Cd2HgZnSe4 [Imm2] by PET-OMat-S (machine-learned potential) => G_VRH 17.05 GPa, VRH-averaged elastic modulus E 45.47 GPa, highest Γ-point phonon frequency of the simulation cell 181.6 1/cm, ΔE vs. Amm2 order -1.934 meV atom⁻¹, Poisson's ratio νH in the Hill approximation 0.333, polycrystalline longitudinal elastic wave velocity vl 3.405 km s⁻¹
GaLiZn₂Se₄ [#38] by MACE-MPA-0 (machine-learned potential) => G_VRH 17.69 GPa, VRH-averaged elastic modulus E 46.31 GPa, Poisson's ratio νH in the Hill approximation 0.309, polycrystalline longitudinal elastic wave velocity vl 3.767 km s⁻¹, S-wave velocity of the polycrystalline material 1.981 km s⁻¹, ΘD (elastic) 228.3 K
In₈P₇As [#42] by GFN1-xTB (tight binding) => G_VRH 23.94 GPa, VRH-averaged elastic modulus E 64.05 GPa, Poisson's ratio νH in the Hill approximation 0.338, estimated Vickers hardness (empirical correlation) 3.615 GPa, polycrystalline longitudinal elastic wave velocity vl 4.562 km s⁻¹, S-wave velocity of the polycrystalline material 2.260 km s⁻¹
Ni₂Co₂RuSi₁₀ [#160] by MACE-MPA-0 (machine-learned potential) => G_VRH 44.24 GPa, VRH-averaged elastic modulus E 122.2 GPa, c11 232.1 GPa, c12 137.8 GPa, c13 134.9 GPa, c33 262.5 GPa
Cu₅Au₆ [#71] by EAM (force field) => G_VRH 25.59 GPa, VRH-averaged elastic modulus E 72.08 GPa, Poisson's ratio νH in the Hill approximation 0.408, polycrystalline longitudinal elastic wave velocity vl 3.300 km s⁻¹, S-wave velocity of the polycrystalline material 1.300 km s⁻¹, ΘD (elastic) 178.1 K
ZnFe₃Hf₄ [#123] by GGA-PBEsol => G_VRH 70.99 GPa, VRH-averaged elastic modulus E 186.4 GPa, c11 281.8 GPa, c12 114.4 GPa, c13 114.7 GPa, c33 243.8 GPa
Tl₄SeS [#166] by MACE-MPA-0 (machine-learned potential) => G_VRH 6.22 GPa, VRH-averaged elastic modulus E 16.20 GPa, c11 26.53 GPa, c12 10.63 GPa, c13 9.28 GPa, c33 15.83 GPa
AlRb₂F₆ [#164], at 15 GPa by PET-MAD-S 1.6 (machine-learned potential) => G_VRH 34.19 GPa, VRH-averaged elastic modulus E 92.50 GPa, c11 147.7 GPa, c12 81.82 GPa, c13 84.59 GPa, c33 145.0 GPa
Co₆FeHf₂ [#12] by PET-OMat-S (machine-learned potential) => G_VRH 52.92 GPa, VRH-averaged elastic modulus E 142.6 GPa, Poisson's ratio νH in the Hill approximation 0.347, polycrystalline longitudinal elastic wave velocity vl 4.525 km s⁻¹, S-wave velocity of the polycrystalline material 2.189 km s⁻¹, ΘD (elastic) 313.1 K
Be₄ZnSeTe₄ [#44] by PET-OMat-S (machine-learned potential) => G_VRH 36.00 GPa, VRH-averaged elastic modulus E 88.82 GPa, Poisson's ratio νH in the Hill approximation 0.234, polycrystalline longitudinal elastic wave velocity vl 4.545 km s⁻¹, S-wave velocity of the polycrystalline material 2.679 km s⁻¹, ΘD (elastic) 311.4 K
IrSi₂ [#12] by MACE-MPA-0 (machine-learned potential) => G_VRH 76.44 GPa, VRH-averaged elastic modulus E 199.7 GPa, Poisson's ratio νH in the Hill approximation 0.306, polycrystalline longitudinal elastic wave velocity vl 5.415 km s⁻¹, S-wave velocity of the polycrystalline material 2.862 km s⁻¹, ΘD (elastic) 388.5 K
AgPdY₂ [#225], cell parameters taken from Sc₂PdAg by PET-OMat-S (machine-learned potential) => G_VRH 34.04 GPa, VRH-averaged elastic modulus E 95.28 GPa, c11 178.4 GPa, c12 147.4 GPa, c44 57.25 GPa, Poisson's ratio νH in the Hill approximation 0.399
Rh7Au2 [P-31m] by SevenNet-l3i5 (machine-learned potential) => G_VRH 60.10 GPa, VRH-averaged elastic modulus E 165.1 GPa, c11 329.9 GPa, c12 188.0 GPa, c13 152.7 GPa, c33 309.9 GPa
SiSe2 [C2/m] by GGA-PBEsol => G_VRH 29.94 GPa, VRH-averaged elastic modulus E 76.19 GPa, Poisson's ratio νH in the Hill approximation 0.272, polycrystalline longitudinal elastic wave velocity vl 4.354 km s⁻¹, S-wave velocity of the polycrystalline material 2.435 km s⁻¹, ΘD (elastic) 295.4 K
rutile tin dioxide [#136] by SG4 => G_VRH 87.45 GPa, VRH-averaged elastic modulus E 227.3 GPa, relative energy E_rel (reference: Pbca structure) -55.34 meV atom⁻¹, Poisson's ratio νH in the Hill approximation 0.300, polycrystalline longitudinal elastic wave velocity vl 6.691 km s⁻¹; vs experiment: shear modulus = 101.8 GPa (cassiterite (rutile structure), 298 K, isotropic average), Young's modulus = 263 GPa (298 K), Poisson's ratio = 0.29 (single crystal, Voigt-Reuss-Hill average of ultrasonic elastic constants), longitudinal speed of sound = 6.91 km/s (rutile, polycrystal)
Cd6S4SeTe [P3m1] by Stillinger-Weber (force field) => G_VRH 33.99 GPa, VRH-averaged elastic modulus E 85.01 GPa, c11 103.5 GPa, c12 35.13 GPa, c13 31.21 GPa, c33 108.8 GPa